formula; space group; system; measured; method; remark; result
WMo3Se8; P-6m2; -; -; rev-vdW-DF2; -; mean atomic volume 21 Å³/atom
Hg4Se3S; Cc; -; -; r²SCAN+D4; -; median optical transition energy E_med 4.205 eV
Ti2WP2; P4/mbm; -; -; HSE12s; -; calculated band-gap energy 0.0 eV
Mg2Sc2O5; P6_3/mmc; -4.5% uniaxial strain along [1-100]; -; MS2; -; calculated band-gap energy 3.2 eV
C14H10N4O4; P-1; at 1 GPa; C14H10N4O4 (P-1) at ambient pressure: volume 10.53 Å³/atom (298 K, diffraction); rVV10; -; mean atomic volume 10 Å³/atom
HMgOF; Pmn2_1; -; -; QSGW; -; calculated band-gap energy 10.3 eV
C21H12OSe2; P2/c; -; -; rVV10; -; B0 14 GPa
B2 VRu; -; -; -; MS-PBEl; -; "density of states within about 0.2 eV of the Fermi energy 1.589 states/eV per atom; average electron speed at the Fermi level 3.190 10⁵ m/s"
Ti6O; P-31c; -2% biaxial strain in the (0001) plane; -; r2SCAN meta-GGA; -; "density of states within about 0.4 eV of the Fermi energy 0.724 states/eV per atom; E(ε) − E(0) 12.37 meV/atom; average in-plane stress (tensile positive) -6.441 GPa"
trigonal GST147; -; +2.25% shear strain between [11-20] and [1-100]; GeSb4Te7 (amorphous): optical gap 0.5 eV (film, optical transmission); B1WC; doubtful; calculated band-gap energy 0.7 eV
Ti12CO3N2; Cmm2; at 7.5 GPa; -; r²SCAN+rVV10; -; mean atomic volume 12 Å³/atom
Cd6S2Se3Te; Pm; -; -; rSCAN; doubtful: it includes the strain energy of another functional's geometry; formation enthalpy -0.7 eV atom⁻¹
Lu3PbC; Pm-3m; -; -; r2SCAN meta-GGA; -; B0 92 GPa
Hf2PdNi3Al2; P3m1; -1.5% uniaxial strain along [11-20]; -; AM05; -; calculated band-gap energy 0.0 eV
KBaAs; F-43m; -; -; DFT-LDA; without LO-TO splitting; top zone-centre optical mode 136 cm⁻¹
La2Al2Pb3Ge; P3m1; +1.6% uniaxial strain along [11-20]; -; PET-OMAD-S (machine-learned potential); -; "E(ε) − E(0) 0.373 meV/atom; tension-positive uniaxial stress 0.331 GPa"
Fe2ZnSi; P4/mmm; +4.5% uniaxial strain along [001], other dimensions held; -; PBEsol+SOC; -; magnetic moment per atom 0.4 Bohr magnetons per atom
CsHg2GaTe4; I222; -; -; HSE06 hybrid DFT; -; "calculated lowest direct band-gap energy E_dir 2.042 eV; reciprocal of the direction-averaged inverse hole effective mass 0.942 m_e"
D03 triiron silicide; -; -3% uniaxial strain along [111]; unstrained Fe3Si (Fm-3m): volume 11.34 Å³/atom (diffraction); r2SCAN meta-GGA; doubtful; mean atomic volume 11 Å³/atom
Pd2CoNiGe2; P-4m2; -; -; r2SCAN meta-GGA; -; density of states within about 0.2 eV of the Fermi energy 0.389 states/eV per atom
Cd2Mg6S5Te3; P3m1; -; -; r²SCAN+rVV10; -; electron effective mass m* 0.28 m_e
LaCuF4; P4/mmm; -; -; PBEsol+U+D3(BJ); -; calculated lowest direct band-gap energy E_dir 1.833 eV
Mg2HgZnS4; Cm; -; -; DFT (PBEsol); -; electron effective mass m* 0.15 m_e
NiIr2Si2; P-3m1; -; -; TM; -; density of states within about 0.2 eV of the Fermi energy 0.549 states/eV per atom